Calculated properties

- BaZn2Sb2 (Pnma): r2SCAN (remark: without spin-orbit coupling) calculated band gap Eg 0.1 eV
- ZnBe3Se4 (R3m): HSE06 calculated band gap Eg 3.1 eV
- MgZn4Te5 (I-4): HSE06 calculated band gap Eg 2.5 eV
- NbVO5 (Pnma): r2SCAN calculated band gap Eg 2.3 eV
- Cs₂Cu₂ZrS₄ (C222): HSE06 calculated band gap Eg 3.0 eV
- Cu₆TaNbTe₈ (P-4m2): HSE06 calculated band gap Eg 1.6 eV
- PbSeO4 (P21/c): HSE06 calculated band gap Eg 5.0 eV; vs experiment: band gap = 4.3 eV (powder, diffuse reflectance)
- Ca₂Ag₅ (Ibam): revTPSS calculated band gap Eg 0.0 eV
- ordered inverse spinel Mg₂TiO₄: r²SCANh calculated band gap Eg 4.9 eV
- BaCdSbF (P4/nmm): HSEsol calculated band gap Eg 0.8 eV
- RbAlTe₂ (I4/mcm): r²SCAN+rVV10 calculated band gap Eg 2.2 eV
- NaLiHfO₃ (C2/c): r2SCAN calculated band gap Eg 5.1 eV
- BeRh₂O₄ (Pnma): HSE06 calculated band gap Eg 2.8 eV
- Sr3Ga2As4 (C2/c): DD-RSH-CAM with spin-orbit coupling calculated band gap Eg 1.4 eV
- Mg₂Al₄Ge₅O₁₈ (Cccm): HSE06 calculated band gap Eg 5.8 eV
- Ba5Bi3O (Fmmm): HSE06 calculated band gap Eg 0.4 eV
- Ca₂BiVO₆ (Cmc2₁): r2SCAN calculated band gap Eg 3.2 eV
- AgCrF₄ (P2₁/c): HSE06 calculated band gap Eg 4.0 eV
- α-Y₂Si₂O₇: HSE06 calculated band gap Eg 6.5 eV
- Bi2SnTe4 (R-3m): HSE06+D3 calculated band gap Eg 0.6 eV
- LaZnPO (P4/nmm): HSE06 calculated band gap Eg 1.4 eV; vs experiment: band gap = 1.5 eV (approximate)
- ZnInAsTe (R3m): DD-RSH-CAM with spin-orbit coupling calculated band gap Eg 1.0 eV
- Ag₂SnTe₂S (Cc): HSE06 calculated band gap Eg 0.3 eV
- Ba₂SiTe₄ (P2₁): HSE06 calculated band gap Eg 1.9 eV